LDA predicts that 2H-GaS has a V/N of 20.6 Å3/atom. Measurements on GaS (P63/mmc) find a volume of 21.57 Å³/atom (diffraction).

HSE06 gives InN (F-43m) a computed minimum direct band gap of 0.539 eV. As measured, it has a band gap of 0.61 eV (zincblende, direct).